formula & symmetry & case & functional & remark & result & measured \\
\hline
Au$_{4}$Mn & I4/m & - & PBEsol & - & electronic DOS in a window of about ±0.2 eV centered on the Fermi energy 0.310 states/eV per atom; near-E$_{F}$ spin polarization -3.50 %; maximum local spin moment 3.992 μB & ordered moment 4.15 μB (for Mn) \\
MoTa$_{2}$Hf & P4/mmm & - & HSE06 & - & electronic DOS in a window of about ±0.2 eV centered on the Fermi energy 0.966 states/eV per atom; mean Fermi velocity ⟨v$_{F}$⟩ 4.716 10⁵ m/s & - \\
SnTiZrSe$_{6}$ & P3m1 & +1% uniaxial deformation along [0001] & rVV10 & - & electronic DOS in a window of about ±0.2 eV centered on the Fermi energy 0.153 states/eV per atom; strain energy E$_{s}$ 0.252 meV per atom; σ$_{uniaxial}$ (tensile > 0) 0.339 GPa & - \\
Pd$_{2}$Ta$_{3}$ & I4/mmm & -1% (001) biaxial strain & r2SCAN & - & electronic DOS in a window of about ±0.2 eV centered on the Fermi energy 0.640 states/eV per atom; mean in-plane stress σ$_{∥}$ (positive = tensile) -2.751 GPa & - \\
InCuPtMg & F$\bar{4}$3m & - & r2SCAN & - & electronic DOS in a window of about ±0.2 eV centered on the Fermi energy 0.279 states/eV per atom; mean Fermi velocity ⟨v$_{F}$⟩ 11.87 10⁵ m/s & - \\
Sn2S3Te & Pm & on the lattice of W2S3Te & r²SCAN+rVV10 & - & electronic DOS in a window of about ±0.2 eV centered on the Fermi energy 0.333 states/eV per atom & - \\
SnInTi$_{4}$C$_{2}$ & P$\bar{6}$m2 & - & SCAN & - & electronic DOS in a window of about ±0.2 eV centered on the Fermi energy 0.349 states/eV per atom & - \\
Mn$_{2}$CaP$_{2}$ & P$\bar{3}$m1 & - & TPSS & - & electronic DOS in a window of about ±0.2 eV centered on the Fermi energy 0.608 states/eV per atom; near-E$_{F}$ spin polarization 17.31 %; maximum local spin moment 2.134 μB & ordered moment 4.2 μB (for Mn, give or take 0.5, at a low temperature, by neutron diffraction, on a single crystal) \\
Co$_{2}$YGe$_{2}$ & I4/mmm & +3% (001) biaxial strain & AM05 & - & electronic DOS in a window of about ±0.2 eV centered on the Fermi energy 0.950 states/eV per atom; strain energy E$_{s}$ 17.06 meV per atom; mean in-plane stress σ$_{∥}$ (positive = tensile) 5.581 GPa & - \\
AgAuYCa & F$\bar{4}$3m & - & LDA & - & electronic DOS in a window of about ±0.2 eV centered on the Fermi energy 0.652 states/eV per atom; mean Fermi velocity ⟨v$_{F}$⟩ 5.849 10⁵ m/s & - \\
CuPtMg$_{2}$ & I4/mmm & in the unit cell of Mg$_{2}$PtPd & r2SCAN & - & electronic DOS in a window of about ±0.2 eV centered on the Fermi energy 0.323 states/eV per atom; mean Fermi velocity ⟨v$_{F}$⟩ 9.939 10⁵ m/s; intraband plasma frequency ω$_{p}$ (isotropic average) 7.662 eV; Drude ħω_p (ab-plane component) 7.568 eV; c-axis Drude plasma frequency 7.848 eV; mean ρ$_{0}$ × λ over crystal directions 9.083 10⁻¹⁶ Ω m² & - \\
WMo$_{3}$Ti$_{2}$C$_{3}$ & P3m1 & - & HSE12s+SOC & - & electronic DOS in a window of about ±0.2 eV centered on the Fermi energy 0.413 states/eV per atom & - \\
beta-MgAgSb & P4/nmm & +0.75% biaxial strain in the (100) plane & SCAN & - & electronic DOS in a window of about ±0.2 eV centered on the Fermi energy 0.119 states/eV per atom; strain energy E$_{s}$ 0.842 meV per atom; mean in-plane stress σ$_{∥}$ (positive = tensile) 0.834 GPa & - \\
ZrWTi2 & Fm-3m & - & HSE06 & - & electronic DOS in a window of about ±0.2 eV centered on the Fermi energy 1.373 states/eV per atom; mean Fermi velocity ⟨v$_{F}$⟩ 3.998 10⁵ m/s & - \\
PtRhFeV & Pmmm & - & optB88-vdW & doubtful & electronic DOS in a window of about ±0.2 eV centered on the Fermi energy 0.564 states/eV per atom; mean Fermi velocity ⟨v$_{F}$⟩ 3.604 10⁵ m/s; near-E$_{F}$ spin polarization -67.96 %; maximum local spin moment 2.684 μB & - \\
NbTaSi$_{2}$C$_{4}$ & P3m1 & - & TM & - & electronic DOS in a window of about ±0.2 eV centered on the Fermi energy 0.377 states/eV per atom & - \\
CuAu$_{3}$ & P4/mmm & - & r2SCAN & - & electronic DOS in a window of about ±0.2 eV centered on the Fermi energy 0.276 states/eV per atom; mean Fermi velocity ⟨v$_{F}$⟩ 11.64 10⁵ m/s; intraband plasma frequency ω$_{p}$ (isotropic average) 8.734 eV; Drude ħω_p (ab-plane component) 8.862 eV; c-axis Drude plasma frequency 8.474 eV; mean ρ$_{0}$ × λ over crystal directions 8.470 10⁻¹⁶ Ω m² & - \\
SrNiAgGa & R3m & on the lattice of SrNiCuGa & PBEsol & - & electronic DOS in a window of about ±0.2 eV centered on the Fermi energy 0.522 states/eV per atom; mean Fermi velocity ⟨v$_{F}$⟩ 5.910 10⁵ m/s & - \\
WMo5N3 & P3m1 & - & r2SCAN & - & electronic DOS in a window of about ±0.2 eV centered on the Fermi energy 0.525 states/eV per atom & - \\
Mo$_{5}$Nb & Cmmm & - & optB88-vdW & - & electronic DOS in a window of about ±0.2 eV centered on the Fermi energy 0.549 states/eV per atom & - \\
IrLaAs$_{2}$ & R$\bar{3}$m & - & LDA & - & electronic DOS in a window of about ±0.2 eV centered on the Fermi energy 0.065 states/eV per atom & - \\
AuCaAs & P$\bar{6}$m2 & +3% uniaxial deformation along [1$\bar{1}$00] & optB88-vdW & - & electronic DOS in a window of about ±0.2 eV centered on the Fermi energy 0.270 states/eV per atom; mean Fermi velocity ⟨v$_{F}$⟩ 3.994 10⁵ m/s; strain energy E$_{s}$ 4.217 meV per atom; σ$_{uniaxial}$ (tensile > 0) 1.881 GPa & - \\
ZrHf$_{3}$O$_{2}$S$_{2}$ & P3m1 & - & HSE06 & - & electronic DOS in a window of about ±0.2 eV centered on the Fermi energy 0.254 states/eV per atom & - \\
ordered Ba$_{0.5}$Ca$_{0.5}$N$_{2}$ & C2 & -2% (001) biaxial strain & MS-PBEl & - & electronic DOS in a window of about ±0.2 eV centered on the Fermi energy 0.475 states/eV per atom & - \\